First-principles data

Bi4O7 (P-1) by GW (G0W0 from r2SCAN) → theoretical minimum vertical band gap 2.545 eV; vs measured: band gap 1.89 eV (optical gap quoted from earlier work)
TiRuAl2 (F-43m), +2.4% biaxial strain parallel to (001) by MS2 → theoretical minimum vertical band gap 0.600 eV
BaZrAs2O8 (P-3) by HSE06 → theoretical minimum vertical band gap 6.041 eV, orientationally averaged effective hole mass (harmonic average) 1.976 mₑ
Ga2AlAs3 (P63mc) by HSE06 → theoretical minimum vertical band gap 1.598 eV
ordered Ga0.75Al0.25P (P-43m) by CAM-B3LYP → theoretical minimum vertical band gap 5.009 eV
Ba3Mg2As4 (C2/m), under an applied pressure of 1.5 GPa by r2SCAN0 → theoretical minimum vertical band gap 1.100 eV
ilmenite-type magnesium metagermanate (R-3), -1% [0001] uniaxial strain by r2SCAN0 → theoretical minimum vertical band gap 7.272 eV; vs measured: unstrained MgGeO3 (Pbca): optical gap 5.68 eV (polycrystal, 295 K, diffuse reflectance)
β-moly disilicide (P6222), +2.4% biaxial strain parallel to (10-10) by HSE06 → theoretical minimum vertical band gap 1.122 eV, elastic strain energy 24.67 meV/atom, direction-averaged in-plane stress σ_ip (positive for tension) 11.96 GPa